{"compound": "monoclinic titanium tungsten oxide TiWO5", "space_group": "Pm", "method": "r2SCANh", "calculated smallest direct gap [eV]": 2.579}
{"compound": "GaAl2P2As", "space_group": "Imm2", "method": "PET-MAD-S 1.6 (machine-learned potential)", "volume [Å³ per atom]": 21.2}
{"compound": "HfTa2W2Cr", "space_group": "C2/m", "method": "PBEsol", "calculated band gap [eV]": 0.00}
{"compound": "Ge5C7", "space_group": "P3m1", "system": "-1% biaxial strain in the (0001) plane", "method": "r2SCAN+SOC", "density of states within about 0.4 eV of the Fermi level [states/eV per atom]": 0.138}
{"compound": "cubic nickel silicide NiSi2", "space_group": "Fm-3m", "method": "PET-OMat-S (machine-learned potential)", "volume [Å³ per atom]": 13.3, "observed": "volume 13.17 Å³/atom (diffraction)"}
{"compound": "ZnS", "space_group": "P3m1", "system": "-2% biaxial strain in the (0001) plane", "method": "Stillinger-Weber (force field)", "energy relative to the unstrained cell [meV/atom]": 6.642, "mean in-plane stress, positive in tension [GPa]": -3.098}
{"compound": "tetragonal Ge5Si3Sn2", "space_group": "I-4m2", "system": "under biaxial strain of -1.2% in the (001) plane", "method": "MACE-MPA-0 (machine-learned potential)", "energy relative to the unstrained cell [meV/atom]": 1.749, "mean in-plane stress, positive in tension [GPa]": -0.969}
{"compound": "monoclinic Li5O5Sb", "space_group": "C2/m", "system": "under uniaxial strain of +3% in the [001] direction, other dimensions fixed", "method": "PBE", "calculated smallest direct gap [eV]": 2.484}
{"compound": "monoclinic GeSiTi", "space_group": "C2/c", "system": "under biaxial strain of -1.6% in the (001) plane", "method": "PBEsol", "density of states within about 0.2 eV of the Fermi level [states/eV per atom]": 0.363, "energy relative to the unstrained cell [meV/atom]": 8.596, "mean in-plane stress, positive in tension [GPa]": -5.438}
{"compound": "HfSSe", "system": "sheet", "method": "RPBE", "electron affinity [eV]": 4.85}
{"compound": "tetragonal rubidium palladium silver fluoride Rb2PdAgF6", "space_group": "I4/mmm", "system": "-3% [001] uniaxial strain", "method": "PBE", "density of states within about 0.2 eV of the Fermi level [states/eV per atom]": 0.380}
{"compound": "orthorhombic scandium indium aluminum nitride Sc2InAlN4", "space_group": "Cmmm", "method": "LDA", "remark": "doubtful", "mean electron effective mass [electron masses]": 0.26}
{"compound": "TaNb2P3", "space_group": "P-3m1", "method": "PET-OMAD-S (machine-learned potential)", "volume [Å³ per atom]": 15.9}
{"compound": "BiSbSeTe2", "system": "two-dimensional crystal", "method": "PBE", "lowest optical phonon at the zone centre (negative if imaginary) [cm⁻¹]": 35.44}
{"compound": "GaAlN2", "space_group": "R-3m", "method": "PET-OMAD-S (machine-learned potential)", "shear modulus (Hill average) [GPa]": 159.8, "Young's modulus (Hill average) [GPa]": 395.9, "elastic constant C11 [GPa]": 524.3, "elastic constant C12 [GPa]": 134.2, "elastic constant C13 [GPa]": 96.17, "elastic constant C33 [GPa]": 572.3}
{"compound": "tetragonal tin magnesium oxide SnMgO2", "space_group": "P4mm", "method": "r2SCAN+rVV10", "calculated smallest direct gap [eV]": 2.416}
{"compound": "orthorhombic lanthanum gallium oxide LaGaO3", "space_group": "Imma", "system": "under biaxial strain of +1.5% in the (010) plane", "method": "PBEsol", "lattice constant a [Å]": 5.548, "lattice constant b [Å]": 7.631, "lattice constant c [Å]": 5.614, "density [g/cm³]": 7.171, "mean distance to the nearest neighbour [Å]": 2.063, "shortest distance from La to its first shell of neighbours [Å]": 2.390, "observed": "unstrained LaGaO3 (perovskite, Pnma): density 7.208 g/cm³ (from unit-cell volume)"}
{"compound": "trigonal MoS3SeW", "space_group": "P3m1", "method": "GFN1-xTB (tight binding)", "calculated band gap [eV]": 1.09}
{"compound": "orthorhombic ruthenium cobalt nickel silicide RuCoNi2Si8", "space_group": "Cmmm", "method": "GFN1-xTB (tight binding)", "volume [Å³ per atom]": 14.8}
{"compound": "orthorhombic scandium lead niobium oxide ScPb2NbO6", "space_group": "Amm2", "system": "under biaxial strain of -1% in the (001) plane", "method": "LAK", "calculated smallest direct gap [eV]": 3.256, "observed": "unstrained ScPb2NbO6 (alloy, Pm-3m): band gap 3.2 eV (optical absorption edge)"}
{"compound": "orthorhombic barium calcium niobium oxide Ba2CaNb3O9", "space_group": "Cmmm", "system": "-1% [100] uniaxial strain", "method": "PBEsol", "longest distance from Ba to its first shell of neighbours [Å]": 2.940, "mean transverse strain [%]": 0.322}
{"compound": "trigonal C4Hf4PtSn", "space_group": "P3m1", "system": "lattice parameters set to PtTa4C4Sn values", "method": "HSE06", "calculated band gap [eV]": 0.00}
{"compound": "AlBN2", "space_group": "P-6m2", "system": "at 1 GPa", "method": "PBE+D3(BJ)", "lattice constant a [Å]": 2.864, "lattice constant c [Å]": 6.598, "density [g/cm³]": 2.331, "mean distance to the nearest neighbour [Å]": 1.654, "shortest distance from Al to its first shell of neighbours [Å]": 1.654, "longest distance from Al to its first shell of neighbours [Å]": 1.654}
{"compound": "rock-salt CTa", "method": "revPBE", "density of states within about 0.2 eV of the Fermi level [states/eV per atom]": 0.320, "mean Fermi velocity [10⁵ m/s]": 9.532}
{"compound": "monoclinic tantalum niobium carbide Ta3Nb2C5", "space_group": "Cm", "system": "+0.5% [001] uniaxial strain", "method": "PBEsol", "calculated band gap [eV]": 0.00}
{"compound": "CdZnBr4", "system": "sheet", "method": "PBEsol", "mean electron effective mass [electron masses]": 0.34}
{"compound": "rhombohedral Au-Hg-Sn compound Au6HgSn", "space_group": "R-3m", "method": "SevenNet-l3i5 (machine-learned potential)", "volume [Å³ per atom]": 19.5}
{"compound": "calcite-type SrCO3", "space_group": "R-3c", "method": "PBEsol", "calculated band gap [eV]": 4.69}
{"compound": "trigonal copper indium gallium oxide Cu2InGaO4", "space_group": "P-3m1", "method": "PBEsol", "shear modulus (Hill average) [GPa]": 43.65, "Young's modulus (Hill average) [GPa]": 119.1, "elastic constant C11 [GPa]": 188.4, "elastic constant C12 [GPa]": 86.46, "elastic constant C33 [GPa]": 414.2}
{"compound": "InGa", "space_group": "R-3m", "method": "rSCAN", "remark": "doubtful: it includes the strain energy of another functional's geometry", "energy relative to the CsCl type structure [meV/atom]": -2.08}
{"compound": "sudburyite (PdSb)", "space_group": "P63/mmc", "method": "PBEsol", "volume [Å³ per atom]": 20.2, "observed": "volume 20.10 Å³/atom (diffraction)"}
{"compound": "tetragonal titanium vanadium thallium carbide Ti3V3Tl2C2", "space_group": "P-4m2", "method": "PET-OMat-S (machine-learned potential)", "lowest optical phonon at the zone centre (negative if imaginary) [cm⁻¹]": 86.15}